{"compound": "PtSb", "space_group": "P6₃/mmc", "system": "wurtzite starting geometry", "method": "PET-MAD-S 1.6 (machine-learned potential)", "energy relative to the P63/mmc structure [meV/atom]": 214.3}
{"compound": "SmMn₂Si₂", "space_group": "I4/mmm", "system": "biaxially strained by -1% in the (001) plane", "method": "DFT (PBEsol)", "lowest optical phonon at the zone centre (negative if imaginary) [cm⁻¹]": 155.9}
{"compound": "WReSeTe₃", "space_group": "P3m1", "method": "PBE+D3(BJ)", "density of states within about 0.2 eV of the Fermi level [states/eV per atom]": 0.556}
{"compound": "TaCrMoC₃", "space_group": "P3m1", "method": "DFT (PBEsol)", "net magnetic moment [μB/atom]": 0.24}
{"compound": "ordered Zr₀.₁₂₅Hf₀.₈₇₅Si", "space_group": "Pmmm", "method": "WC", "density of states within about 0.4 eV of the Fermi level [states/eV per atom]": 0.521}
{"compound": "InGaSe₃", "space_group": "P6₃/mmc", "method": "r2SCAN meta-GGA", "elastic constant C44 [GPa]": 31.43, "Poisson's ratio (Hill average)": 0.351, "longitudinal speed of sound in a polycrystal [km/s]": 4.062, "transverse speed of sound in a polycrystal [km/s]": 1.944, "elastic Debye temperature [K]": 222.9}
{"compound": "V₄MnSb₂", "space_group": "I4/mcm", "method": "DFT (PBE)", "net magnetic moment [μB/atom]": 0.00}
{"compound": "Ta2Nb2MoC5", "space_group": "Imm2", "method": "PET-OMat-S (machine-learned potential)", "lowest optical phonon at the zone centre (negative if imaginary) [cm⁻¹]": 63.92}
{"compound": "ordered In₀.₅Ga₁.₅O₃", "space_group": "Cm", "system": "biaxially strained by +2.4% in the (100) plane", "method": "CHGNet 0.3.0 (machine-learned potential)", "volume [Å³/atom]": 12.0}
{"compound": "Ge₂BiAsTe₅", "space_group": "P3m1", "system": "P3m1 ordered phase, 30% dissimilar pairs", "method": "DFT (PBE)", "remark": "doubtful: it includes the strain energy of another functional's geometry", "energy relative to the P3m1 order with 20% unlike pairs [meV/atom]": 5.064}
{"compound": "ordered In₀.₅Ga₀.₅S₀.₁₂₅Se₀.₈₇₅", "space_group": "Pm", "system": "uniaxial strain ε = -2.4% along [010]", "method": "r2SCAN+D3(BJ)", "lattice constant a [Å]": 6.720, "lattice constant b [Å]": 3.767, "lattice constant c [Å]": 16.61, "density [g/cm³]": 5.227, "mean distance to the nearest neighbour [Å]": 2.521, "shortest distance from In to its first shell of neighbours [Å]": 2.597}
{"compound": "ordered W₀.₅Mo₀.₅VO₅", "space_group": "P4̄", "method": "r2SCAN meta-GGA", "formation energy [eV/atom]": -2.38}
{"compound": "PdPtSbPb", "space_group": "P3m1", "method": "DFT (PBEsol)", "density [g/cm³]": 12.49, "mean distance to the nearest neighbour [Å]": 2.737, "lattice constant a [Å]": 4.179, "lattice constant c [Å]": 5.543, "mean distance from the Pb site to its 6 nearest neighbours [Å]": 2.798}
{"compound": "AlAs", "space_group": "P6₃mc", "system": "cell parameters taken from AlP", "method": "HSE06@PBE", "computed band gap [eV]": 2.33, "expt.": "unstrained AlAs (cubic, F-43m): band gap 2.16 eV (indirect)"}
{"compound": "Si3GeSn2", "space_group": "Imm2", "system": "+0.5% biaxial strain in the (001) plane", "method": "DFT (PBEsol)", "lattice constant a [Å]": 4.140, "lattice constant b [Å]": 4.155, "lattice constant c [Å]": 17.45, "density [g/cm³]": 4.361, "mean distance to the nearest neighbour [Å]": 2.502, "shortest distance from Ge to its first shell of neighbours [Å]": 2.453}
{"compound": "Ti₂Hf₃Nb₂C₇", "space_group": "Imm2", "system": "biaxially strained by -0.75% in the (001) plane", "method": "DFT (PBEsol)", "density of states within about 0.4 eV of the Fermi level [states/eV per atom]": 0.244, "energy relative to the unstrained cell [meV/atom]": 2.478, "mean in-plane stress, positive in tension [GPa]": -4.644}
{"compound": "AlNi", "space_group": "R3̄m", "system": "biaxially strained by +4.5% in the (0001) plane", "method": "EAM (force field)", "volume [Å³/atom]": 13.0, "expt.": "unstrained AlNi (Pm-3m): volume 11.96 Å³/atom (diffraction)"}
{"compound": "RbNiMn₃O₈", "space_group": "C2/m", "method": "PBE+U", "largest spin moment on one atom [μB]": 3.220}
{"compound": "Pd2Ir2GeSi", "space_group": "P-6m2", "method": "PET-OMat-S (machine-learned potential)", "remark": "without LO-TO splitting", "highest zone-center phonon frequency [cm-1]": 280}
{"compound": "AlN", "space_group": "F4̄3m", "method": "MACE-MPA-0+D3(BJ) (machine-learned potential)", "volume [Å³/atom]": 10.5, "expt.": "AlN (P63mc): volume 10.43 Å³/atom (diffraction)"}
{"compound": "VSSe", "system": "free-standing 2D crystal", "method": "r2SCAN meta-GGA", "largest spin moment on one atom [μB]": 1.135}
{"compound": "TaNb4N5", "space_group": "Amm2", "method": "PET-OMat-S (machine-learned potential)", "shear modulus (Hill average) [GPa]": 213.8, "Young's modulus (Hill average) [GPa]": 524.9, "Poisson's ratio (Hill average)": 0.228, "longitudinal speed of sound in a polycrystal [km/s]": 8.062, "transverse speed of sound in a polycrystal [km/s]": 4.787, "elastic Debye temperature [K]": 707.8}
{"compound": "ordered InGa₀.₅Al₀.₅O₃", "space_group": "Cm", "system": "cell parameters taken from Sc₂GaAlO₆", "method": "r2SCAN meta-GGA", "computed smallest direct gap [eV]": 2.865}
{"compound": "WC-type TaC", "method": "PW91", "density of states within about 0.2 eV of the Fermi level [states/eV per atom]": 0.805, "mean Fermi velocity [10⁵ m/s]": 3.751}